Simulation summary

* CrSi2 [P6422], -1.2% uniaxial strain along [0001]: DFT (r2SCAN) hole mass (harmonic mean over directions) 1.140 m_e, energy relative to the unstrained cell 2.205 meV/atom, uniaxial stress, positive in tension -5.136 GPa [experiment: unstrained CrSi2 (C40, P6222): hole mass = 3.2 m_e (density-of-states)]
* Ga2AlN3 [P3m1]: DFT (LDA) calculated band gap 2.29 eV [experiment: Ga2AlN3 (alloy, P63mc): band gap = 4.09 eV (film, photoluminescence peak)]
* AgCuAl [P3m1]: CHGNet 0.3.0 (machine-learned potential) volume 15.3 Å³/atom
* LiV2O4 [Fd-3m], started as Imma: DFT (PBEsol) magnetic moment 0.39 μB/atom
* Pb2ZrTiO6 [Pmm2], +0.75% biaxial strain in the (010) plane: PBE0 calculated smallest direct gap 4.348 eV
* LaHfCoAu [Amm2]: PET-OMat-S (machine-learned potential) volume 21.2 Å³/atom
* HfMoSi [Pnma], +3% biaxial strain in the (001) plane: DFT (PBEsol) longest distance from Si to its first shell of neighbours 2.865 Å, strain normal to the (001) plane -1.842 %
* GaAl2As3 [P3m1], +1.6% uniaxial strain along [1-100], other dimensions held: HSE06@PBE calculated smallest direct gap 1.707 eV
* ordered TiSi0.5Ge0.5 [Pmmm], +3.38% shear strain between [001] and [010]: DFT (PBE) density of states within about 0.2 eV of the Fermi level 0.597 states/eV per atom, energy relative to the unstrained cell -1.256 meV/atom, shear stress -0.619 GPa
* NiAl [R-3m], started as C2/m: MEAM (force field) volume 12.8 Å³/atom [experiment: NiAl (Pm-3m): volume = 11.96 Å³/atom (diffraction)]
* CdHg2Te3 [Imm2], +1.2% biaxial strain in the (001) plane: DFT (PBEsol) energy relative to the unstrained cell 1.056 meV/atom, mean in-plane stress, positive in tension 0.441 GPa
* CuAl2-type AgIn2, +1.6% biaxial strain in the (001) plane: PET-OMAD-S (machine-learned potential) energy relative to the unstrained cell 2.689 meV/atom, mean in-plane stress, positive in tension 1.232 GPa
* LaYAl2O6 [I-42m], +0.8% uniaxial strain along [100]: SevenNet-0+D3(BJ) (machine-learned potential) energy relative to the unstrained cell 0.544 meV/atom, uniaxial stress, positive in tension 2.050 GPa
* ordered Ge0.5Si0.5O2 [Cmmm], on the lattice of SnSiO4: HSE03 calculated smallest direct gap 2.682 eV
* B2 W0.5Mo0.5: RPBE volume 16.2 Å³/atom
* ZnIn6GeN8 [P3m1]: HSEsol calculated smallest direct gap 0.560 eV
* Sr2ZnTeO6 [C2/m]: DFT (PBEsol) density 6.133 g/cm³, mean distance to the nearest neighbour 2.066 Å, lattice constant a 9.704 Å, lattice constant b 5.605 Å, lattice constant c 5.681 Å, β of the conventional cell 125.6 ° [experiment: b = 5.62 Å (room-temperature powder XRD, on the paper's own axes)]
* ordered Zr0.25Hf0.75Si [Cmc21], Cmc21 order with 40% unlike pairs: DFT (r2SCAN) density of states within about 0.4 eV of the Fermi level 0.254 states/eV per atom
* SnGa4Se7 [Pc], -0.5% uniaxial strain along [001]: DFT (r2SCAN) electron effective mass 0.28 m_e
* ordered Ga0.5Al0.5N [R3m]: HSE06@PBE calculated band gap 1.34 eV
* CuBiBr4 [R-3m]: PET-MAD-S 1.6 (machine-learned potential) formation energy -0.52 eV/atom
* SnSi2Ge3 [P3m1]: PET-MAD-S 1.6 (machine-learned potential) shear modulus (Hill average) 36.88 GPa, Young's modulus (Hill average) 93.41 GPa, elastic constant C11 119.0 GPa, elastic constant C12 42.04 GPa, elastic constant C13 35.39 GPa, elastic constant C33 136.9 GPa
* CoNiAl2 [P4/mmm], -2.4% biaxial strain in the (110) plane: DFT (PBE) density of states within about 0.2 eV of the Fermi level 0.601 states/eV per atom, mean Fermi velocity 4.078 10⁵ m/s, spin polarisation near the Fermi level 6.15 %, largest spin moment on one atom 0.131 μB, energy relative to the unstrained cell 3.855 meV/atom
* α-Si3N4, +2.4% uniaxial strain along [11-20]: DFT (PBEsol) calculated smallest direct gap 4.320 eV [experiment: unstrained Si3N4 (P31c): optical gap = 5.6 eV (powder, diffuse reflectance edge)]